PBEsol gives BeCd2S3 (space group P-3m1) (remark: doubtful) an average electronic part of the relative permittivity of 9.810 and a directionally averaged long-wavelength refractive index of 3.132.
PBEsol predicts that IrAuIn2 (space group Fm-3m) has a lowest q = 0 optical phonon frequency ν_opt (minus sign if imaginary) of 62.87 cm-1.
mBEEF predicts that Ru2 Si1 (space group P-62m) (keeping the Pd₂Si lattice) has a calculated band-gap energy of 0.0 eV.
PET-MAD-S 1.6 (machine-learned potential) gives Cd2 Pb1 S1 Se2 (space group P-3m1) (remark: without LO-TO splitting) a highest Γ-point phonon frequency of 221 cm-1.
HSE06+D3(BJ) predicts that IO2F (space group Cc) (+3% biaxial strain in the (010) plane) (remark: doubtful: it relaxed to a cell whose proportions differ from the given one's by over 8%) has a lowest q = 0 optical phonon frequency ν_opt (minus sign if imaginary) of 83.99 cm-1.
PET-OMat-S (machine-learned potential) gives Cd2 Pb1 S1 Te3 Zn1 (space group Amm2) a lowest q = 0 optical phonon frequency ν_opt (minus sign if imaginary) of -42.30 cm-1.
PBEsol predicts that Bi1 Cs1 F6 K1 (space group P3m1) (remark: without LO-TO splitting) has a highest Γ-point phonon frequency of 460 cm-1.
r2SCAN gives KLa2NbO6 (space group C2/m) (-1.5% biaxial strain in the (010) plane) a lowest q = 0 optical phonon frequency ν_opt (minus sign if imaginary) of 97.34 cm-1.
PBEsol predicts that BaSr3Co2Pd2N2 (space group Fmmm) has a lowest q = 0 optical phonon frequency ν_opt (minus sign if imaginary) of -34.14 cm-1.
r²SCAN+SOC predicts that Ga2 In1 N6 Sc3 (space group P3m1) (keeping the Sc₃InAl₂N₆ lattice) has a calculated band-gap energy of 0.9 eV.
r2SCAN predicts that C3 Ge1 Si4 (space group I-42m) (P = 7.5 GPa) has a cell volume per atom of 12 A^3/atom.
HSE06 gives Ba1 O3 Sb1 (space group C2/m) a calculated band-gap energy of 1.6 eV. Measurements on Ba1 O3 Sb1 (breathing-distorted cubic perovskite, Fm-3m) find a smallest direct gap of 2.54 eV (powder, 300 K, diffuse reflectance spectroscopy).